a-La28Mg28W15Zr29; r²SCAN (remark: a learned potential made the glass; the density missed its lab check); mean coordination by solid-angle shells 12.157; mean bond length by solid-angle shells 3.326 Å
monoclinic ScBiSr2O6 (P21/c), W_Bi center, at the chemical potential limit most favorable to the defect; r²SCAN with HSE06 band edges; midgap formation energy -0.90 eV
triclinic Fe2LiBr8 (P-1); r²SCAN+U+rVV10; hole effective mass mh* at 15° to the [110] axis 2.5 m₀; hole effective mass mh* at 20° to the [01−1] axis 10 m₀; hole effective mass mh* at 15° to the [1−1−1] axis 13 m₀
AgNb(PO4)2 (C2/m), W on Nb's site, in the growth that favours it most; r²SCAN with HSE06 band edges; formation energy in the +1 charge state with the Fermi level at the valence band maximum -1.03 eV; formation energy in the 0 charge state with the Fermi level at the valence band maximum 0.87 eV; formation energy in the -1 charge state with the Fermi level at the valence band maximum 3.71 eV
monoclinic VMnP2O7 (C2), calculated at 300 K; r²SCAN+U; heat-capacity-weighted mean anharmonic linewidth relative to frequency (%) 4.0
trigonal InKBr3 (P-3), negative charge carriers (e⁻); r²SCAN+SOC; Seebeck coefficient S at T = 600 K and doping concentration 1e+21 cm⁻³ -27 μV K⁻¹
trigonal Bi3Te2S (P-3m1), hole carriers; HSE06+SOC; Seebeck coefficient S at T = 600 K and doping concentration 1e+18 cm⁻³ 24 μV K⁻¹; Seebeck coefficient S at T = 600 K and doping concentration 1e+19 cm⁻³ 29 μV K⁻¹
MgMnHfS4 (Imma); r²SCAN+SOC; magnetocrystalline anisotropy K 0.017 MJ/m³; E_MCA 0.015 meV per magnetic atom
tetragonal CuIrYGe2 (I-4m2); r²SCAN; iridium electric field gradient (Vzz) -11.8 ×10²¹ V/m²; Ir quadrupolar asymmetry parameter ηQ 0.00; unsigned quadrupole coupling constant (QCC) of Ir 232 MHz; position of the highest-frequency peak in the iridium NQR spectrum 116 MHz
rhombohedral Co2Te3 (R-3c); r²SCAN; spin-wave stiffness constant D 730 meV Å²; micromagnetic exchange stiffness 5.4 pJ/m
orthorhombic InTi4Zr (Cmmm); r²SCAN+SOC; magnetocrystalline anisotropy K 0.010 MJ/m³; E_MCA 0.0018 meV per magnetic atom
rhombohedral AuFeF6 (R-3), Au-197 Moessbauer spectrometry; r²SCAN; quadrupole splitting (QS) at the Au site -0.12 mm/s; gold electric field gradient (Vzz) -1.13 ×10²¹ V/m²; Au quadrupolar asymmetry parameter ηQ 0.00
orthorhombic IrCo6Fe5 (Cmmm), Ir-193 Moessbauer spectrometry; r²SCAN; quadrupole splitting (QS) at the Ir site 0.42 mm/s; iridium electric field gradient (Vzz) 2.70 ×10²¹ V/m²; Ir quadrupolar asymmetry parameter ηQ 0.16
orthorhombic BeKP3O9 (P212121), calculated at 300 K; r²SCAN; κ_lat (a axis) 1.6 W/mK; lattice thermal conductivity along [010] 1.7 W/mK; κL along c 1.1 W/mK
PtSn2/InAlAs2(001) Schottky junction; r²SCAN with HSE06 band edges (remark: this method failed its lab check); n-type barrier height 0.57 eV; p-type barrier height 0.79 eV
orthorhombic Fe4CaAs3 (Pnma); r²SCAN+SOC; magnetocrystalline anisotropy K 0.030 MJ/m³; E_MCA 0.0062 meV per magnetic atom
monoclinic Ga3SiCN3 (Pm); r²SCAN; square root of the a-axis mean-square displacement of C at 298 K 0.059 angstrom; r.m.s. amplitude of vibration of carbon parallel to the b axis at 298 K 0.056 angstrom; C c-axis RMS displacement at 298 K 0.059 angstrom; square root of the a-axis mean-square displacement of N at 298 K 0.058 angstrom; r.m.s. amplitude of vibration of nitrogen parallel to the b axis at 298 K 0.060 angstrom; N c-axis RMS displacement at 298 K 0.059 angstrom
GeBi2Te4/WSi2N4 van der Waals heterostructure; r²SCAN+rVV10 with HSE06 band edges; barrier height for electrons going from WSi2N4 to GeBi2Te4 -1.791 eV
tetragonal RhFeHf2 (P4/mmm); r²SCAN+SOC; magnetocrystalline anisotropy K 0.33 MJ/m³; E_MCA 0.14 meV per magnetic atom
Zn3WN4 (Pmn21), W on Zn's site, site 4b at 0.25 0.33 0.5, in equilibrium with the phases into which the crystal would decompose; r²SCAN with HSE06 band edges; formation energy in the +4 charge state with the Fermi level at the valence band maximum -4.00 eV; formation energy in the +3 charge state with the Fermi level at the valence band maximum -2.82 eV; formation energy in the +2 charge state with the Fermi level at the valence band maximum -1.14 eV; formation energy in the +1 charge state with the Fermi level at the valence band maximum 1.13 eV
trigonal AgAsTeO6 (P-31c), Te_As center, chemical potential limit: equilibrium with host decomposition phases; r²SCAN with HSE06 band edges (remark: further charges may be stable); midgap formation energy 0.52 eV
monoclinic OsRb2Cs3O6 (C2/m); r²SCAN; osmium electric field gradient (Vzz) 17.2 ×10²¹ V/m²; Os quadrupolar asymmetry parameter ηQ 0.27
La3Cu3Sb4 (I-43d), at 300 K; r²SCAN; lattice thermal conductivity 2.7 W/mK [expt.: thermal conductivity = 2.5 W/(m K) (300 K, less the electrons' part)]
rhombohedral Co7Y2 (R-3m); r²SCAN; distance to the convex hull 28 meV atom⁻¹; DOS at EF 0.73 per eV per atom; unrenormalized Sommerfeld coefficient γ0 15.48 mJ/(mol K²)